Simulation summary

Formula; Space group; System; Functional; Remark; Result; experiment
Rb2NaRhI6; P-3m1; -; LDA; doubtful; static ε_r 8.6; -
WAg2Cu; P4/mmm; -; PBEsol; -; min. optical phonon freq. at Γ (imag. as negative) 92.62 cm⁻¹; -
HfRe3S6Te2; P3m1; -; r2SCAN+D3(BJ); doubtful: two programs disagree under rVV10; lattice parameter c 24.68 Å; -
As3PSe6; Pm; -; r2SCAN+D3(BJ); -; formation energy per atom -0.07 eV per atom; -
Ag2CdGeTe2Se2; C2; -0.75% biaxial strain in the (100) plane; r2SCAN; -; "elastic strain energy 0.440 meV atom⁻¹; mean in-plane normal stress in the tension-positive convention -0.324 GPa"; -
CaMn2P2; P21/m; -; r2SCAN; -; "electronic DOS in a window of about ±0.2 eV centered on the Fermi energy 0.461 states/eV per atom; spin polarization near the Fermi level -13.40 %; largest atomic spin magnetic moment 3.876 μB"; CaMn2P2 (P-3m1): ordered moment 4.2 μB (for Mn, give or take 0.5, at a low temperature, by neutron diffraction, on a single crystal)
Cd4Se2STe; Pm; -; LDA; -; volume 27.5 Å³ per atom; -
ZnPb3S2Se2; Pmm2; -; HSE06; -; conduction-band effective mass 0.15 m_e; -
Rb2AgNbO4; I-42m; on the lattice of Rb2KNbO4; PBEsol; without LO-TO splitting; highest optical phonon frequency at Γ 768 cm⁻¹; -
Zn2Hg2SSeTe2; Fmm2; -; HSE06; -; "direction-averaged hole mass m_h (harmonic mean) 0.152 m_e; E_mix (ref. Hg4SSeTe2 and Zn4SSeTe2, both I-42m) 10.82 meV atom⁻¹"; -
InGa2AlP4; P3m1; -; r2SCAN+D3(BJ); -; volume 21.3 Å³ per atom; -
CrCdAlF6; P312; on the lattice of CrCdInF6; HSE06; -; magnetic moment per atom 0.33 μ_B/atom; -
K4SeTe; P4/mmm; -; evGW@r2SCAN; -; calculated lowest direct bandgap 4.446 eV; -
AgYS2; I41/amd; -; OFR2; -; formation energy per atom -1.45 eV per atom; -
NbNiCuIn; F-43m; -; PET-OMat-S (machine-learned potential); -; "Voigt–Reuss–Hill shear modulus 45.94 GPa; E_Hill 124.9 GPa; elastic modulus C11 183.2 GPa; elastic modulus C12 130.8 GPa; elastic modulus C44 66.87 GPa; Poisson's ratio from the Hill-averaged bulk and shear moduli 0.360"; -
Mg3ZnS2Te2; Pmm2; -; PET-MAD-S 1.6 (machine-learned potential); -; bulk modulus 47 GPa; -
MgHgSe2; I-42d; -1% uniaxial strain along [001]; DD-r2SCANH; -; calculated lowest direct bandgap 1.986 eV; -
FeGeO3 (iron metagermanate); Pmma; -; r2SCAN+rVV10; -; min. optical phonon freq. at Γ (imag. as negative) -32.32 cm⁻¹; -
BaSrAg2S2Se; Cm; at 2 GPa; PBEsol; doubtful; "average ε_∞ 7.656; direction-averaged n(0) 2.767"; -
CeCoGe3; I4mm; -0.5% uniaxial strain along [100]; r2SCAN+SOC; -; volume 17.8 Å³ per atom; unstrained CeCoGe3 (I4mm): volume 18.34 Å³/atom (diffraction)
hexagonal Mn3Ge; -; +0.8% biaxial strain in the (0001) plane; PBEsol+DMFT; -; "largest long-lived d-shell local moment in the paramagnetic state 3.164 μB; max. instantaneous d moment 3.421 μB"; -
Ag3VS3Se; R3m; -; PET-OMat-S (machine-learned potential); -; volume 28.0 Å³ per atom; -
CaMgAu2Al; F222; -; r2SCAN+D3(BJ); -; volume 20.7 Å³ per atom; -
Cr2AlB; P63/mmc; -0.8% uniaxial strain along [11-20]; r2SCAN; -; min. optical phonon freq. at Γ (imag. as negative) 118.3 cm⁻¹; -